Computed values

As measured, unstrained ZnTiO3 (R-3) has a band gap of 3.1 eV. ZnTiO3 [Cmc21] (+3% uniaxial strain along [010]) was studied in DD-RSH-CAM, where its computed band gap Eg equals 5.05 eV.
AlPdTa [I4mm, No. 107] was studied in SOGGA, where its enthalpy of formation equals -0.54 eV/atom.
Fe4CoSn [P4/mmm] was studied in PBEsol+DMFT, where its computed band gap Eg equals 0.00 eV.
Within DFT (PBEsol), CaNbOsGa [F-43m] is found to have a K0 of 155 GPa.
AlPS2TeSe [P1] (1 + 1 superlattice) was studied in RPA@r2SCAN, where its enthalpy of formation equals -0.53 eV/atom.
When AlNaSe2 (C2/c) is measured, the volume is 24.88 Å³/atom (diffraction). Within MACE-MPA-0 (machine-learned potential), AlNaSe2 [C2, No. 5] is found to have an average volume per atom of 36.8 Å³/atom.
Within rev-vdW-DF2, AsKO5Zr [C2/c, No. 15] (remark: doubtful: it includes the strain energy of another functional's geometry) is found to have an enthalpy of formation of -2.39 eV/atom.
F2HfTe [R3m, No. 160] was studied in PET-MAD-S 1.6 (machine-learned potential), where its isotropic shear modulus μ (Hill approximation) equals 39.04 GPa, its polycrystalline Young's modulus (Hill) equals 104.2 GPa, its elastic modulus C11 equals 197.2 GPa, its elastic modulus C12 equals 129.3 GPa, its elastic modulus C13 equals 49.40 GPa and its elastic modulus C33 equals 141.1 GPa.